## monoclinic N3 Nb1 Sr2 in C2/c, no. 15, start: r²SCAN
GW (G₀W₀@r2SCAN) results
theoretical band gap: 3.54 eV

## MgBeSe2 in I-42d
HSE06 results
theoretical band gap: 3.62 eV

## tetragonal Al1 Cu2 In1 Se4 in I-4, no. 82
HSE06 results
theoretical band gap: 1.51 eV

## trigonal Cd5 Se1 Te4 in P3m1, no. 156
DD-r2SCANH with spin-orbit coupling results
theoretical band gap: 1.19 eV
measured: Cd5 Se1 Te4 (alloy, F-43m): band gap 1.43 eV (photoluminescence)